With hybrid DFT (HSE06), we obtain for O-site Si (4-fold site) in barium zirconate in No. 140 (1 out of 24) a calculated widest DOS gap near the Fermi level E_F of 1.675 eV, a calculated energy of the lowest unoccupied state relative to the highest occupied state of 1.611 eV, a net magnetic moment of the simulation cell (spin only) of 2 Bohr magnetons and a largest on-site spin moment of 0.745 Bohr magnetons. In the lab, undoped BaZrO3 (perovskite, Pm-3m) shows a band gap of 5.0 eV (powder, optical spectroscopy).
With DSH, we obtain for Ge-site Sn in germanium difluoride in No. 19 (12.5% Sn substitution) a calculated widest DOS gap near the Fermi level E_F of 6.528 eV and a calculated energy of the lowest unoccupied state relative to the highest occupied state of 6.528 eV.
With DFT (r2SCAN), we obtain for Nb substituting for In in zinc-blende InSb in F-43m (1 in 16) a calculated widest DOS gap near the Fermi level E_F of 0.231 eV and a calculated energy of the lowest unoccupied state relative to the highest occupied state of 0.231 eV. In experiments on undoped InSb (F-43m), the band gap is 0.16 eV.
Calculations on Sc-site Y in LaLuO6Sc2 in No. 44 (1 out of 6) with DD-r2SCANH yield a calculated widest DOS gap near the Fermi level E_F of 6.317 eV and a calculated energy of the lowest unoccupied state relative to the highest occupied state of 6.317 eV.
With DFT-PBEsol, we obtain for a neutral Mo vacancy in VMoF6 in R-3 (32-atom cell) (remark: doubtful) a calculated widest DOS gap near the Fermi level E_F of 0.276 eV.
Calculations on ZnBi2O4 in C2/m with hybrid DFT (HSE06) yield a calculated widest DOS gap near the Fermi level E_F of 2.998 eV and a calculated energy of the lowest unoccupied state relative to the highest occupied state of 2.998 eV.
Calculations on F-site Se (next to 8 F and 4 La) in lanthanum fluoride in No. 165 (1 out of 18) with HSE12s yield a calculated widest DOS gap near the Fermi level E_F of 3.557 eV, a calculated energy of the lowest unoccupied state relative to the highest occupied state of 2.248 eV, a net magnetic moment of the simulation cell (spin only) of 1 Bohr magnetons and a largest on-site spin moment of 0.631 Bohr magnetons. Experiment gives undoped LaF3 (P-3c1) a band gap of 9.7 eV.
With r2SCAN+D3(BJ), we obtain for F-site Cl in FH4K5 in No. 71 (1 out of 5) a calculated widest DOS gap near the Fermi level E_F of 4.112 eV and a calculated energy of the lowest unoccupied state relative to the highest occupied state of 4.112 eV.
Calculations on delafossite silver aluminate in No. 166 with evGW0@r2SCAN yield a calculated widest DOS gap near the Fermi level E_F of 3.028 eV and a calculated energy of the lowest unoccupied state relative to the highest occupied state of 3.028 eV. Experimentally, it has a band gap of 3.2 eV (3-layer polytype, powder, diffuse reflectance).
With DSH, we obtain for CsRbIn2O2 in Cm a calculated widest DOS gap near the Fermi level E_F of 1.766 eV and a calculated energy of the lowest unoccupied state relative to the highest occupied state of 1.766 eV.
With mBEEF, we obtain for Sn-site Sb in ordered Sn0.125Ge0.25Si0.625 in No. 38 (25% Sb substitution) a calculated widest DOS gap near the Fermi level E_F of 0.292 eV and a calculated energy of the lowest unoccupied state relative to the highest occupied state of 0.000 eV.
Calculations on Cu-site Se (site 1 of 3) in Cu3Mo2O9 in No. 2 (1 out of 6) with hybrid DFT (HSE06) yield a calculated widest DOS gap near the Fermi level E_F of 0.837 eV, a calculated energy of the lowest unoccupied state relative to the highest occupied state of 0.667 eV, a net magnetic moment of the simulation cell (spin only) of 3 Bohr magnetons and a largest on-site spin moment of 0.739 Bohr magnetons.
With hybrid DFT (HSE06), we obtain for Na-site Mg in monoclinic sodium hydroxide (1 out of 8) a calculated widest DOS gap near the Fermi level E_F of 3.172 eV and a calculated energy of the lowest unoccupied state relative to the highest occupied state of 0.000 eV.
With DD-r2SCANH, we obtain for Cl-site Br in Cl2O6Sr in No. 43 (1 out of 8) a calculated widest DOS gap near the Fermi level E_F of 8.536 eV and a calculated energy of the lowest unoccupied state relative to the highest occupied state of 8.536 eV.
With hybrid DFT (HSE06), we obtain for Zn-site Al (site 4 of 4) in Hg2STe5Zn4 in No. 1 (1 out of 12) a calculated widest DOS gap near the Fermi level E_F of 0.922 eV and a calculated energy of the lowest unoccupied state relative to the highest occupied state of 0.000 eV.
With r2SCAN+D3(BJ)-ATM, we obtain for Ca-site Y in calcium thiosilicate in No. 70 (1 out of 8) (remark: doubtful: the moment doesn't fit the electron count, so bands are partly filled on this k-mesh) a calculated widest DOS gap near the Fermi level E_F of 2.600 eV and a calculated energy of the lowest unoccupied state relative to the highest occupied state of 0.000 eV.
Calculations on O-site N in FrO3Sb in No. 148 (1 out of 18) with RS-DDH (remark: doubtful) yield a calculated widest DOS gap near the Fermi level E_F of 4.491 eV.
Calculations on a neutral Ni vacancy in Ti3Pt2NiSi3 in P3m1 (36-atom cell) with hybrid DFT (HSE06) yield a calculated widest DOS gap near the Fermi level E_F of 0.896 eV and a calculated energy of the lowest unoccupied state relative to the highest occupied state of 0.896 eV.
With hybrid DFT (HSE06), we obtain for a neutral In interstitial in RaIn2P2 in P63/mmc (30-atom cell) a calculated widest DOS gap near the Fermi level E_F of 0.215 eV and a calculated energy of the lowest unoccupied state relative to the highest occupied state of 0.000 eV.
Calculations on SrSiO3 in Pm-3m with MN12-SX yield a calculated widest DOS gap near the Fermi level E_F of 5.493 eV and a calculated energy of the lowest unoccupied state relative to the highest occupied state of 5.493 eV.
With CAM-B3LYP, we obtain for Rb-site Cs in Br6Rb2Zr in No. 87 (1 out of 8) a calculated widest DOS gap near the Fermi level E_F of 6.843 eV and a calculated energy of the lowest unoccupied state relative to the highest occupied state of 6.843 eV.
Calculations on neutral Li in an interstitial position in Cl4H2O2Rb2Se in No. 36 (supercell of 44 atoms) with DFT (r2SCAN) yield a calculated widest DOS gap near the Fermi level E_F of 1.412 eV and a calculated energy of the lowest unoccupied state relative to the highest occupied state of 1.240 eV.
Calculations on P-site Sn (3-fold site) in BaP3 in No. 12 (1 out of 24) with DFT-PBEsol yield a calculated widest DOS gap near the Fermi level E_F of 0.225 eV and a calculated energy of the lowest unoccupied state relative to the highest occupied state of 0.000 eV.
With DFT-PBEsol, we obtain for Si-site Ge in Cu2HgS3SiTe in No. 8 (1 out of 4) a calculated widest DOS gap near the Fermi level E_F of 0.233 eV and a calculated energy of the lowest unoccupied state relative to the highest occupied state of 0.233 eV.